{"formula": "magnesium germanium nitride", "sg": "P3m1", "xc": "DFT (PBE)", "average volume per atom [A^3/atom]": 12}
{"formula": "Zn2GaSc3O8", "sg": "Cm", "xc": "DFT (PBE)", "average volume per atom [A^3/atom]": 12}
{"formula": "ScCrO3", "sg": "P4mm", "case": "at 6 GPa", "xc": "DFT (PBEsol)", "average volume per atom [A^3/atom]": 11}
{"formula": "Ba3Cd2As4", "sg": "C2/m", "xc": "DFT (PBE)", "average volume per atom [A^3/atom]": 31, "experiment": "volume 29.56 Å³/atom (296 K, diffraction)"}
{"formula": "Li8GeO6", "sg": "R-3", "case": "biaxial ε∥ = +0.8%, (0001) plane", "xc": "DFT (PBEsol)", "average volume per atom [A^3/atom]": 8, "experiment": "unstrained Li8GeO6 (P63cm): volume 9.37 Å³/atom (diffraction)"}
{"formula": "cubic LAO", "case": "biaxial ε∥ = +1.6%, (001) plane", "xc": "r²SCAN+D4", "average volume per atom [A^3/atom]": 11, "experiment": "unstrained LaAlO3 (Pm-3m): volume 11.08 Å³/atom (diffraction)"}
{"formula": "AgAsO2", "sg": "C2", "xc": "PW91", "average volume per atom [A^3/atom]": 17}
{"formula": "Co2CrFe3O8", "sg": "R-3m", "case": "biaxial ε∥ = -0.75%, (0001) plane", "xc": "MACE-MPA-0 (machine-learned potential)", "average volume per atom [A^3/atom]": 11}
{"formula": "NaCaVO4", "sg": "Cmcm", "xc": "PBE+U", "average volume per atom [A^3/atom]": 14, "experiment": "volume 13.80 Å³/atom (diffraction)"}
{"formula": "K2TaNbO6", "sg": "Fm-3m", "case": "at a pressure of 7.5 GPa", "xc": "PET-MAD-S 1.6+D3(BJ) (machine-learned potential)", "average volume per atom [A^3/atom]": 12}
{"formula": "HAlO2", "sg": "Pmn21", "case": "at 2.5 GPa", "xc": "PBE+D3", "average volume per atom [A^3/atom]": 7, "experiment": "HAlO2 (Pmn21) at ambient pressure: volume 7.05 Å³/atom (diffraction)"}
{"formula": "W4S7Se", "sg": "P3m1", "case": "at a pressure of 0.5 GPa", "xc": "SevenNet-0+D3(BJ) (machine-learned potential)", "average volume per atom [A^3/atom]": 18}
{"formula": "MnRu2Al", "sg": "I4/mmm", "case": "biaxial ε∥ = -3%, (001) plane", "xc": "PET-OMat-S (machine-learned potential)", "average volume per atom [A^3/atom]": 13}
{"formula": "Ba2LaTaO6", "sg": "C2/m", "case": "biaxial ε∥ = +2%, (001) plane", "xc": "PET-MAD-S 1.6 (machine-learned potential)", "average volume per atom [A^3/atom]": 16}
{"formula": "Zn2HfZrO6", "sg": "P4/mmm", "xc": "MACE-MPA-0 (machine-learned potential)", "average volume per atom [A^3/atom]": 14}
{"formula": "TiPtSi2", "sg": "Pm", "case": "uniaxial [100] strain of +1%", "xc": "PET-OMAD-S (machine-learned potential)", "average volume per atom [A^3/atom]": 15}
{"formula": "Al2PAs", "sg": "R3m", "case": "uniaxial [0001] strain of -3%", "xc": "GFN1-xTB (tight binding)", "average volume per atom [A^3/atom]": 21}
{"formula": "MnTa", "sg": "Pmmn", "xc": "DFT (PBE)", "remark": "not the ground state", "average volume per atom [A^3/atom]": 16}
{"formula": "SrAgBi", "sg": "P63/mmc", "xc": "PET-OMAD-S (machine-learned potential)", "average volume per atom [A^3/atom]": 29, "experiment": "volume 29.10 Å³/atom (diffraction)"}
{"formula": "InAlPSb", "sg": "Pmm2", "xc": "r2SCAN meta-GGA", "average volume per atom [A^3/atom]": 27}
{"formula": "Hf5N5O2", "sg": "C2/m", "xc": "SevenNet-0 (machine-learned potential)", "average volume per atom [A^3/atom]": 12}
{"formula": "Al4SeS3", "sg": "P3m1", "xc": "PET-OMat-S+D3(BJ) (machine-learned potential)", "average volume per atom [A^3/atom]": 22}
{"formula": "Cd5SSe2Te2", "sg": "R3m", "case": "-1% uniaxial strain along [0001]", "xc": "DFT (PBE)", "average volume per atom [A^3/atom]": 31}
{"formula": "Ge2ZrSiO6", "sg": "Pmm2", "xc": "MACE-MPA-0 (machine-learned potential)", "average volume per atom [A^3/atom]": 13}